Benchmark for Ca2Ta2O7 (Fd-3m)

Lattice constant a. Calculations give 10.44 Å with HSE06, 10.42 Å with PBEsol, 10.43 Å with r2SCAN and 10.53 Å with PBE. Experiment gives 10.42 Å (pyrochlore) and 10.37 Å (diffraction).

Volume. Calculations give 12.9 Å³/atom with r2SCAN, 13.27 Å³/atom with GAM, 12.84 Å³/atom with PBEsol, 13.27 Å³/atom with PET-OMat-S (machine-learned potential), 12.9 Å³/atom with HSE06, 12.88 Å³/atom with vdW-DF-cx, 13.27 Å³/atom with PBE, 13.08 Å³/atom with MS1, 12.9 Å³/atom with PBE0, 13.24 Å³/atom with PW91+U, 13.29 Å³/atom with SevenNet-0 (machine-learned potential), 12.63 Å³/atom with HSEsol, 12.83 Å³/atom with r²SCAN+D3(BJ)-ATM and 13.37 Å³/atom with MACE-MPA-0 (machine-learned potential). Measurements give 12.67 Å³/atom (diffraction).